First-principles data

crystal & symmetry & case & theory & remark & result & expt. \\
\hline
corundum Ir$_{2}$O$_{3}$ & - & - & r2SCAN & - & computed E$_{g}$ 1.26 eV & - \\
monoclinic AgY$_{3}$O$_{6}$ & P2/m, #10 & keeping the La$_{3}$AgO$_{6}$ lattice & r2SCAN & doubtful & mean clamped-ion dielectric constant 5.035; isotropically averaged refractive index n(λ → ∞) 2.244 & - \\
orthorhombic In$_{4}$GaN$_{5}$ & Imm2, #44 & - & PET-OMat-S+D3(BJ) (machine-learned potential) & - & incompressibility 133 GPa & - \\
ZrLiSi & P-6m2 & - & AM05 & - & density of electronic states g(E) within roughly 0.2 eV on either side of the Fermi level 0.634 states/eV per atom; mean Fermi velocity ⟨v$_{F}$⟩ 2.649 10⁵ m/s & - \\
Ba2Cu2HfSeS4 & C2/m & - & WC & doubtful: it includes the strain energy of another functional's geometry & formation energy referenced to the C2/m phases of Ba$_{2}$Cu$_{2}$HfS$_{5}$ and Ba$_{2}$Cu$_{2}$HfSe$_{5}$ 12.97 meV per atom & - \\
Ta2ZrSi3C6 & P3m1 & - & MACE-MPA-0 (machine-learned potential) & without LO-TO splitting & highest Γ-point phonon frequency 687 1/cm & - \\
monoclinic Sn$_{4}$AsI$_{3}$Br$_{2}$ & C2/m, #12 & - & r2SCAN & - & m$_{h}$* (harmonic average over directions) 0.131 m₀; maximum zone-centre phonon frequency ω$_{max}$ of the modelled cell 159.4 1/cm; formation energy referenced to the C2/m phases of Sn$_{4}$AsI$_{5}$ and Sn$_{4}$AsBr$_{5}$ 0.066 meV per atom & - \\
rhombohedral InRh$_{2}$Fe & R$\bar{3}$m, #166 & - & PBEsol+DMFT & not the ground state & largest local d moment surviving at long times in the paramagnet 3.051 Bohr magnetons; largest equal-time local magnetic moment of any d shell 3.163 Bohr magnetons & - \\
orthorhombic In$_{2}$Zn & Cmmm, #65 & - & r²SCAN+D3(BJ) & - & ΔE$_{f}$ 0.13 eV per atom & - \\
monoclinic Ga$_{2}$S$_{3}$ & Cc, #9 & external pressure of 4 GPa & PBEsol & - & frequency of the lowest Γ-point optical mode (negative values denote imaginary frequencies) 66.37 1/cm; mean clamped-ion dielectric constant 6.846; isotropically averaged refractive index n(λ → ∞) 2.616 & Ga2S3 (γ, F-43m) at ambient pressure: electronic permittivity 5.8 (298 K, infrared reflectivity) \\
RbMgRhCl6 & P312 & - & PBEsol & - & cell volume per atom 27.6 Å³ per atom & - \\
triclinic NiC$_{2}$N$_{2}$S$_{2}$ & P$\bar{1}$, #2 & - & LDA & - & maximum site-projected spin moment 1.204 Bohr magnetons & NiC2N2S2 (C2/m): ordered moment 1.75 μB (for Ni, at 1.5 K, by neutron diffraction, on a powder) \\
monoclinic Pt$_{2}$TiSe$_{5}$Te & Cm, #8 & external pressure of 6 GPa & r²SCAN+D3(BJ) & - & frequency of the lowest Γ-point optical mode (negative values denote imaginary frequencies) 52.29 1/cm & - \\
CuAu-ordered GaAlN2 & P-4m2 & +1.12% shear strain between [100] and [001] & r2SCAN & - & frequency of the lowest Γ-point optical mode (negative values denote imaginary frequencies) 261.7 1/cm; isotropic average of the lattice thermal conductivity tensor at 300 K 146.2 W m-1 K-1; in-plane (⊥ c) lattice thermal conductivity at 300 K 159.4 W m-1 K-1; lattice contribution to the c-axis thermal conductivity at 300 K 120.0 W m-1 K-1; Tr(κ$_{L}$)/3 at 300 K with zero isotopic mass variance 156.6 W m-1 K-1 & - \\
orthorhombic TaMo$_{2}$VS$_{8}$ & Pmm2, #25 & strained +4.5% in shear between [010] and [100] & r²SCAN+D3(BJ) & - & frequency of the lowest Γ-point optical mode (negative values denote imaginary frequencies) 22.95 1/cm & - \\
NbWAl & Cmcm & - & PET-OMat-S (machine-learned potential) & - & cell volume per atom 16.6 Å³ per atom & - \\
layered LiMoO2 & R-3m & - & PBEsol & - & computed E$_{g}$ 0.00 eV & - \\
trigonal In$_{4}$NAs$_{3}$ & P3m1, #156 & keeping the In$_{4}$NP$_{3}$ lattice & PET-MAD-S 1.6 (machine-learned potential) & without LO-TO splitting & highest Γ-point phonon frequency 550 1/cm & - \\
CoAgSn2 & P-3m1 & - & r2SCAN & - & resistivity–mean free path product in the basal plane 7.784 10⁻¹⁶ Ω m²; c-axis resistivity–mean free path product 32.77 10⁻¹⁶ Ω m² & - \\
orthorhombic Sn$_{3}$CuO$_{4}$ & Amm2, #38 & - & HSE06 & - & computed E$_{g}$ 0.00 eV & - \\
rhombohedral Mo$_{3}$CP$_{2}$ & R32, #155 & - & OFR2 & - & ΔE$_{f}$ -0.36 eV per atom & - \\
orthorhombic NiZr$_{3}$O & Cmcm, #63 & (001) in-plane biaxial strain of +2% & r2SCAN & - & maximum distance from Ni to its first-shell neighbors 2.707 Å; strain perpendicular to the (001) plane -1.353 % & - \\
monoclinic Ga$_{2}$Li$_{2}$SSe$_{3}$ & C2, #5 & - & r2SCAN & - & cell volume per atom 22.5 Å³ per atom & - \\
cubic SnNi$_{2}$Ge$_{3}$ & Pn$\bar{3}$m, #224 & - & HSE06 & - & computed E$_{g}$ 0.00 eV & - \\
MoNb2AlC2 & P3m1 & - & HSEsol & - & computed E$_{g}$ 0.00 eV & - \\
TaMoS3Te & P3m1 & - & rVV10 & - & incompressibility 54 GPa & - \\
scrutinyite (PbO$_{2}$) & - & uniaxially strained by -1% along [100] & PBEsol & - & frequency of the lowest Γ-point optical mode (negative values denote imaginary frequencies) 78.29 1/cm & - \\
tetragonal In$_{3}$PtLa & I4mm, #107 & - & LDA & doubtful: it includes the strain energy of another functional's geometry & ΔE$_{f}$ -0.62 eV per atom & - \\
monoclinic Ta$_{2}$YLaO$_{8}$ & P2, #3 & (001) in-plane biaxial strain of -1.2% & SevenNet-0+D3(BJ) (machine-learned potential) & - & cell volume per atom 12.9 Å³ per atom & - \\
BaRhGeSi2 & I4mm & - & HSEsol & - & frequency of the lowest Γ-point optical mode (negative values denote imaginary frequencies) 123.4 1/cm & - \\
monoclinic La$_{4}$SeS$_{3}$Cl$_{4}$ & Pm, #6 & - & SevenNet-l3i5 (machine-learned potential) & - & v$_{t}$ (polycrystal) 2.064 km/s; Debye temperature from elastic wave velocities 237.2 K & - \\
rhombohedral LuCsSTe & R3m, #160 & keeping the CsLaSTe lattice & r²SCANh & - & computed E$_{g}$ 2.63 eV & - \\